Calculated properties

When BaSrF4 in R-3m is calculated with PET-MAD-S 1.6 (machine-learned potential) (remark: without LO-TO splitting), the top zone-centre optical mode is 305 1/cm.
When Sr2ZrTiO6 in Amm2, #38 (at 2 gigapascals) is calculated with GGA-PBEsol, the unit cell dimension a is 7.915 Å, the lattice constant b is 5.705 Å, the unit-cell edge length c is 5.757 Å, the ρ is 5.243 g/cm^3, the average nearest-neighbor distance is 2.060 Å and the min. Zr–1NN distance is 1.997 Å.
When WSeTe in P-3m1, #164 (P-3m1 atomic arrangement with 25% mixed pairs) is calculated with optB86b-vdW (remark: doubtful: it includes the strain energy of another functional's geometry), the ΔH_f is -0.26 eV/atom.
When Ba2TiSnO6 in Amm2 (+2.4% uniaxial strain along [001], other dimensions held) is calculated with rigid-ion Morse (force field) (remark: doubtful), the strain energy per atom is 6.575 meV per atom and the applied uniaxial stress (σ > 0 for tension) is 6.376 GPa.
We ran r²SCAN on PbSrZrSnO6 in F-43m, #216 and found that its ΔH_f is -2.58 eV/atom.
When cubic potassium trifluorozincate is calculated with WC, the calculated minimum direct band gap is 5.445 eV.
When monoclinic Cr3Te4 (FM spin arrangement) is calculated with r²SCAN, the density of states N(E) averaged over approximately E_F ± 0.4 eV is 0.268 states/eV per atom, the spin polarization P close to the Fermi level is 90.00 % and the maximum spin magnetic moment on a single atom is 3.425 μ_B. Experiment gives Cr3Te4 (monoclinic, C2/m) an ordered moment of 2.68 μB (single crystal, for Cr, 3 K, field-dependent magnetization M(H)).
We ran GGA-PBEsol on ordered Mg0.2Zn0.8O in R-3m, #166 (-0.5% isotropic strain within the (0001) plane) and found that its strain energy per atom is 0.604 meV per atom and its average in-plane stress (σ_xx + σ_yy)/2 (tensile > 0) is -1.721 GPa.
We ran vdW-DF-cx on Co2RhNiP2 in P-62m, #189 (at 15 gigapascals) (remark: doubtful) and found that its density of states N(E) averaged over approximately E_F ± 0.4 eV is 0.757 states/eV per atom.
We ran GGA-PBE on CsVBr3 in P63/mmc, #194 (spins antiparallel between neighbouring (0001) planes) and found that its maximum spin magnetic moment on a single atom is 2.946 μ_B. As measured, CsVBr3 (P63/mmc) has an ordered moment of 1.87 μB (for V, at a low temperature, by neutron scattering).
We ran HSEsol on ordered Zr0.25Ti0.75O2 in P2, #3 (at 5 gigapascals) and found that its calculated energy band gap is 4.46 eV.
When Ag6InBi in Pmm2, #25 is calculated with GGA-PBE, the density of states N(E) averaged over approximately E_F ± 0.2 eV is 0.314 states/eV per atom.
We ran r²SCAN on Pb3GeSn2 in Imm2, #44 and found that its unit cell dimension a is 4.686 Å, its lattice constant b is 14.02 Å, its unit-cell edge length c is 6.636 Å, its ρ is 7.099 g/cm^3, its average nearest-neighbor distance is 2.809 Å and its min. Sn–1NN distance is 2.913 Å.
We ran GGA-PBE on ordered Sn0.5Ge0.5 in F-43m, #216 (-1% isotropic strain within the (110) plane) and found that its ρ is 5.351 g/cm^3, its average nearest-neighbor distance is 2.677 Å, its min. Ge–1NN distance is 2.677 Å, its longest Ge bond length in the first coordination shell is 2.687 Å and its ε_⊥ (normal to the (110) plane) is 0.641 %.
We ran GW (G0W0@PBE) on ZrPtS4 in P2/m and found that its calculated minimum direct band gap is 1.395 eV.
We ran GGA-PBE on LuScSi2O7 in C2 (-0.75% uniaxial strain along [100]) and found that its unit cell dimension a is 6.613 Å, its lattice constant b is 8.734 Å, its unit-cell edge length c is 4.752 Å, its ρ is 4.807 g/cm^3, its average nearest-neighbor distance is 1.734 Å and its min. Lu–1NN distance is 2.178 Å.
We ran GGA-PBEsol on PbCdS2O6 in Pm, #6 (+2% [001] uniaxial strain) and found that its atomic volume is 13.6 Å³/atom.
When PdAuSn8 in C222 (-0.8% uniaxial strain along [010]) is calculated with GGA-PBEsol, the atomic volume is 24.2 Å³/atom.
We ran GGA-PBEsol on Fe4RhCo3 in P4/mmm and found that its unit cell dimension a is 4.014 Å, its unit-cell edge length c is 5.728 Å, its ρ is 9.053 g/cm^3, its average nearest-neighbor distance is 2.449 Å, its min. Co–1NN distance is 2.431 Å and its longest Co bond length in the first coordination shell is 2.501 Å.
When SnSiC2 in P63mc (+0.75% uniaxial strain along [11-20]) is calculated with GGA-PBEsol, the unit cell dimension a is 3.322 Å, the unit-cell edge length c is 10.91 Å, the ρ is 5.414 g/cm^3, the average nearest-neighbor distance is 1.951 Å, the min. Sn–1NN distance is 2.098 Å and the longest Sn bond length in the first coordination shell is 2.195 Å.
We ran SevenNet-l3i5 (machine-learned potential) on Sc3Hf2N3O4 in Immm, #71 (remark: without LO-TO splitting) and found that its top zone-centre optical mode is 859 1/cm.
When lanthanum hexaboride in Pm-3m, #221 (at 10 gigapascals) is calculated with GGA-PBE (remark: without LO-TO splitting), the top zone-centre optical mode is 1353 1/cm. When LaB6 (Pm-3m) at ambient pressure is measured, the highest zone-centre phonon is 1262 cm⁻¹ (single crystal, A1g mode, highest of the Raman-active modes, Raman scattering).
We ran HSE06@PBE on a 2D sheet of Ge3Si3P4As2 and found that its calculated minimum direct band gap is 2.520 eV.
We ran r²SCAN on Ti2WMoSi4 in Pmm2, #25 (+1.5% isotropic strain within the (001) plane) and found that its density of states N(E) averaged over approximately E_F ± 0.2 eV is 0.382 states/eV per atom.
When FeB-type titanium monosilicide in Pnma, #62 (-3.6% [010] uniaxial strain) is calculated with GGA-PBE, the unit cell dimension a is 6.649 Å, the lattice constant b is 3.516 Å, the unit-cell edge length c is 5.034 Å, the ρ is 4.287 g/cm^3, the average nearest-neighbor distance is 2.466 Å and the min. Si–1NN distance is 2.374 Å. Measurements on TiSi (Pnma) find a = 6.55, b = 3.64, c = 4.99 Å (published cell of synthetic TiSi, on the paper's own axes). Measurements on unstrained TiSi (orthorhombic, Pnma) find a density of 4.34 g/cm³ (printed as specific gravity).
When GaVC2 in P63mc, #186 is calculated with PET-OMat-S+D3(BJ) (machine-learned potential), the ΔH_f is 0.46 eV/atom.
When tantalum phosphide in P-6m2, #187 is calculated with GGA-PBEsol, the density of states N(E) averaged over approximately E_F ± 0.2 eV is 0.148 states/eV per atom.
We ran MS2 on anti-CdCl2-type caesium oxide in R-3m, #166 (-3.6% (0001) biaxial strain, out-of-plane dimension fixed) and found that its effective mass of electrons is 0.40 m₀.
We ran GGA-PBEsol on 4H-silicon carbide (+1% isotropic strain within the (11-20) plane) and found that its effective mass of electrons is 0.35 m₀. When unstrained SiC (4H, P63mc) is measured, the electron mass is 0.36 m_e (conductivity).
When a 2D sheet of Hf4ZrSnS12 is calculated with GGA-PBEsol, the calculated energy band gap is 0.70 eV.
When NbMnFe4 in P-6m2, #187 (+1% isotropic strain within the (0001) plane) is calculated with GGA-PBE, the density of states N(E) averaged over approximately E_F ± 0.4 eV is 1.023 states/eV per atom, the spin polarization P close to the Fermi level is 2.55 %, the maximum spin magnetic moment on a single atom is 3.333 μ_B, the strain energy per atom is 2.439 meV per atom and the average in-plane stress (σ_xx + σ_yy)/2 (tensile > 0) is 3.224 GPa.
We ran GGA-PBE on HfVN2 in P4/mmm, #123 (-3.6% [100] uniaxial strain) (remark: not the ground state) and found that its calculated energy band gap is 0.00 eV.